First-principles data

Task: estimate the rev-vdW-DF2 result for MnNi2Cl6 (space group C2/m).
Answer: E_f -0.9 eV atom⁻¹

Task: estimate the PBE result for ordered W0.5Mo0.5Si2 (space group C2/m).
Answer: E_f -0.4 eV atom⁻¹

Task: estimate the MACE-MPA-0+D3(BJ) (machine-learned potential) result for Sr2ZrSnO6 (space group I4/m).
Answer: E_f -3.0 eV atom⁻¹

Task: estimate the PBE+D3(BJ) result for silver fluorosulfate (space group C2/m).
Answer: E_f -1.2 eV atom⁻¹

Task: estimate the MACE-MPA-0+D3(BJ) (machine-learned potential) result for Y4CaCdSe8 (space group F-43m).
Answer: E_f -1.7 eV atom⁻¹

Task: estimate the PBEsol result for ordered In0.5Al0.5P0.5As0.5 (space group R3m).
Answer: E_f -0.3 eV atom⁻¹

Task: estimate the SevenNet-0+D3(BJ) (machine-learned potential) result for Ca12BiP2Sb3O3 (space group Fmm2).
Answer: E_f -1.7 eV atom⁻¹

Q: What does MS2 give for orthorhombic ZnSiN2 (space group Pna21) (remark: doubtful: it includes the strain energy of another functional's geometry)?
A: The E_f is -0.7 eV atom⁻¹.

Q: What does r2SCAN give for WRuSi (space group P-62m) (remark: doubtful: it includes the strain energy of another functional's geometry)?
A: The E_f is -0.2 eV atom⁻¹.

Task: estimate the MACE-MPA-0 (machine-learned potential) result for a 2D form of ordered Sb2Se2.5S0.5.
Answer: E_f -0.2 eV atom⁻¹

Q: What does MACE-MPA-0 (machine-learned potential) give for Ba3Zr2SnO9 (space group P-3m1)?
A: The E_f is -3.0 eV atom⁻¹.

Task: estimate the PW91 result for ordered In0.5Ga0.5Sb (space group P3m1) (remark: doubtful: it includes the strain energy of another functional's geometry).
Answer: E_f -0.1 eV atom⁻¹

In experiments on CuZr2 (I4/mmm), the formation enthalpy is -33 kJ/mol (by calorimetry).
Q: What does PBE give for CuZr2 (space group C2/m) (remark: doubtful: it includes the strain energy of another functional's geometry)?
A: The E_f is -0.1 eV atom⁻¹.

Q: What does MACE-MPA-0 (machine-learned potential) give for TaSnSi8C10 (space group Pm)?
A: The E_f is 0.0 eV atom⁻¹.

Q: What does PBE+D3 give for ordered In0.6Al0.4As0.8Sb0.2 (space group R3m) (remark: doubtful: it includes the strain energy of another functional's geometry)?
A: The E_f is -0.3 eV atom⁻¹.

Task: estimate the LDA result for CoPdSi2 (space group P21) (remark: doubtful: it includes the strain energy of another functional's geometry).
Answer: E_f -0.5 eV atom⁻¹

Q: What does SevenNet-l3i5 (machine-learned potential) give for W2Mo5 (space group C2/m)?
A: The E_f is 0.0 eV atom⁻¹.

As measured, SiO2 (P41212) has a formation enthalpy of -909.5 kJ/mol (α-cristobalite, 298 K).
Task: estimate the PBEsol result for α-cristobalite SiO2 (space group P41212).
Answer: E_f -2.9 eV atom⁻¹

Q: What does r2SCAN give for ordered Cs0.25K0.75Br (space group Im-3m) (remark: doubtful: it includes the strain energy of another functional's geometry)?
A: The E_f is -2.0 eV atom⁻¹.

Task: estimate the PBE result for ordered SrHf0.75Zr0.25O3 (space group P4/m).
Answer: E_f -3.5 eV atom⁻¹

Task: estimate the WC result for SnSi2 (space group Imm2) (remark: doubtful: it includes the strain energy of another functional's geometry).
Answer: E_f 0.1 eV atom⁻¹

Q: What does PBE give for Ba2ScTaS6 (space group R-3)?
A: The E_f is -1.7 eV atom⁻¹.

Task: estimate the MACE-MPA-0+D3(BJ) (machine-learned potential) result for La3YO4I4 (space group I4mm).
Answer: E_f -3.1 eV atom⁻¹

Q: What does PBE give for Ge2SnSi3N8 (space group Cm)?
A: The E_f is -0.3 eV atom⁻¹.